DFT results

Compound	Symmetry	System	Method	Remark	Result	expt.
SnSi$_{4}$C$_{5}$	P3m1	-	PBE	-	enthalpy of formation 0.05 eV per atom	-
SrCaSn2O6	P4/mmm	-	r2SCAN	-	calculated E$_{g}$ 2.36 eV	-
TiWO$_{5}$	I4mm	-	PBE	-	lowest optical phonon frequency at Γ (imaginary shown as negative) -178.4 cm^-1	-
CoPtNi2Si4	Pm	+2% uniaxial strain along [001]	SevenNet-l3i5 (machine-learned potential)	-	average volume per atom 12.9 A^3/atom	-
Sn2HfGeSb4	Cm	-	PBE	-	average distance from the Sb site to its first coordination shell 2.823 Å	-
CrWN$_{2}$	P$\bar{6}$m2	-	rSCAN	doubtful	max. atomic spin moment m$_{s}$ 1.690 μ_B	-
cubic perovskite barium titanate	-	cell parameters taken from PbTiO$_{3}$	HSE06	-	calculated minimum direct energy gap 3.305 eV	unstrained BaTiO3 (Pm-3m): band gap 3.41 eV (thermal gap from high-temperature equilibrium conductivity (above 600 C), conductivity minimum vs PO2)
lithium chloride (LiCl)	I4/mmm	-	GW (G0W0@PBE)	-	calculated E$_{g}$ 8.24 eV	LiCl (Fm-3m): band gap 9.4 eV
yttrium monoxide (YO)	F$\bar{4}$3m	(110) in-plane biaxial strain of -1%	CHGNet 0.3.0 (machine-learned potential)	-	average volume per atom 18.0 A^3/atom	-
ZrGeO4	Cmmm	+3% uniaxial strain along [100], other dimensions held	rigid-ion Morse (force field)	-	E$_{strained}$ − E$_{unstrained}$ 14.45 meV/atom; σ (uniaxial, tension positive) 13.29 GPa	-
Hf3TiN4	Cmmm	-1% biaxial strain in the (100) plane	r2SCAN	-	calculated E$_{g}$ 0.00 eV	-
silica (SiO$_{2}$)	P6$_{4}$22	-	PBE	-	average volume per atom 14.0 A^3/atom	volume 13.23 Å³/atom (diffraction)